According to GFN1-xTB (tight binding), HfTi3O8 (space group Immm, No. 71) (+1.5% (001) biaxial strain) has a calculated band gap of 1.48 eV.
At the r2SCAN level, Nb2FeCo3 (space group P63/mmc) shows a density of states within about 0.4 eV of the Fermi level of 1.118 states/eV per atom, a spin polarisation near the Fermi level of -7.61 % and a largest spin moment on one atom of 2.727 μB.
At the PW91 level, AgCuGa2O4 (space group P-6m2, No. 187) shows a mean electron effective mass of 0.43 electron masses.
At the PBE level, ZnAl2Se4 (space group Aem2) shows a volume of 24.9 Å³ per atom. In the lab, ZnAl2Se4 (I-4) shows a volume of 23.58 Å³/atom (diffraction).
According to r2SCAN, Ti2Nb3N5 (space group C2/m, No. 12) (uniaxially strained by +2% along [100]) has a volume of 10.3 Å³ per atom.
According to LAK, CoCuAl2 (space group P4/mmm, No. 123) (at a pressure of 7.5 GPa) has a density of states within about 0.2 eV of the Fermi level of 0.418 states/eV per atom.
At the PW91 level, Pb2HfSnO6 (space group P4/mmm, No. 123) (remark: doubtful: it includes the strain energy of another functional's geometry) shows a formation energy of -1.94 eV per atom.
According to r2SCAN, PbB2GeO6 (space group R-3, No. 148) has a calculated band gap of 4.38 eV.